lutetium aluminum zirconium oxide LuAlZr2O7 [#74] by MACE-MPA-0 (machine-learned potential) (remark: without LO-TO splitting) => top optical phonon 858 cm⁻¹
ordered HgS0.25Se0.75 [#156], on the lattice of Cd4SSe3 by PET-OMat-S (machine-learned potential) (remark: without LO-TO splitting) => top optical phonon 239 cm⁻¹
ordered In0.5Ga0.5As [#156] by GFN1-xTB (tight binding) (remark: without LO-TO splitting) => top optical phonon 254 cm⁻¹
4H-Ge [P63/mmc], -3% biaxial strain in the (10-10) plane by DFT (PBEsol) (remark: doubtful: the k-mesh, or the interpolation on it, may be too coarse; without LO-TO splitting) => top optical phonon 308 cm⁻¹ [measured: unstrained Ge (diamond type, Fd-3m): highest zone-centre phonon 301 cm⁻¹ (Raman scattering)]
intermetallic MoAg [#123] by AM05 (remark: without LO-TO splitting) => top optical phonon 220 cm⁻¹
alpha-LiAlO2 [R-3m], +0.5% biaxial strain in the (11-20) plane by DFT-LDA (remark: without LO-TO splitting) => top optical phonon 724 cm⁻¹
w-aluminium nitride by PBE+D3(BJ) (remark: without LO-TO splitting) => top optical phonon 725 cm⁻¹ [measured: AlN (F-43m): highest zone-centre phonon 646 cm⁻¹ (film, infrared spectroscopic ellipsometry)]
ordered Cd0.5Zn0.5S [#156], +2% uniaxial strain along [0001] by DFT (PBEsol) (remark: without LO-TO splitting) => top optical phonon 317 cm⁻¹